[r²SCAN+rVV10] 2H-MoSe2: volume = 21 Å^3/atom
[r²SCAN] CTi4 (Pmn21): volume = 15 Å^3/atom
[r²SCAN] Si2SrV4 (Cmmm): volume = 18 Å^3/atom
[r²SCAN] fluorite CdF2: volume = 13 Å^3/atom [measured: volume = 13.03 Å³/atom (diffraction)]
[r²SCAN] Ti2RuSi (P31m), no spin: volume = 15 Å^3/atom
[r²SCAN+rVV10] Ag2CuSbO4 (C2/m): volume = 13 Å^3/atom
[r²SCAN] CuPd2F6 (P21/c): volume = 13 Å^3/atom
[r²SCAN] AgI2In (I4/mcm): volume = 34 Å^3/atom
[r²SCAN+U] CuFeSc2O5 (P63/mmc): volume = 12 Å^3/atom
[r²SCAN] ZrGa2Si (I4/mmm): volume = 17 Å^3/atom
[r²SCAN+U] BCrF6 (P-1): volume = 12 Å^3/atom
[r²SCAN+U] Ni2O5Y2 (P-1): volume = 12 Å^3/atom
[r²SCAN+rVV10] Li2Bi4Se7 (R-3m): volume = 26 Å^3/atom
[r²SCAN+rVV10] IrTaO5 (Pmma): volume = 12 Å^3/atom
[r²SCAN+rVV10] Sc2S5 (Immm): volume = 24 Å^3/atom
[r²SCAN+rVV10] Ni2SSe (P21/m): volume = 15 Å^3/atom
[optB86b-vdW] Sb2Se11W4 (P312): volume = 23 Å^3/atom
[r²SCAN+rVV10] rocksalt CdS: volume = 20 Å^3/atom [measured: CdS (F-43m): volume = 24.81 Å³/atom (diffraction)]
[r²SCAN] H2O3Si2 (P321): volume = 15 Å^3/atom [measured: H2O3Si2 (R-3): volume = 12.80 Å³/atom (29 K, diffraction)]
[r²SCAN] BFe2Tc (Cmcm): volume = 10 Å^3/atom
[r²SCAN] MoNiO3 (Cmcm): volume = 10 Å^3/atom
[r²SCAN] Ba3FeWN5 (C2/c): volume = 19 Å^3/atom
[r²SCAN] O6Ru2Y (P-31m): volume = 12 Å^3/atom
[r²SCAN] CuS4V2 (F-43m): volume = 17 Å^3/atom
[r²SCAN+rVV10] BrHoO (R-3m): volume = 20 Å^3/atom
[r²SCAN+rVV10] CaY2S4 (I-4m2): volume = 24 Å^3/atom
[r²SCAN+rVV10] Cu2RuTe3 (Pm): volume = 20 Å^3/atom
[r²SCAN+U] AsO3V (Pnma): volume = 11 Å^3/atom
[r²SCAN+rVV10] Bi3Ni3Ti2 (P3m1): volume = 20 Å^3/atom
[r²SCAN+U+rVV10] CoInO5Te (P21/c): volume = 12 Å^3/atom
[r²SCAN+rVV10] O6Pb2Ti (C2/c): volume = 13 Å^3/atom
[r²SCAN] Ag2LiO4V (Cc): volume = 14 Å^3/atom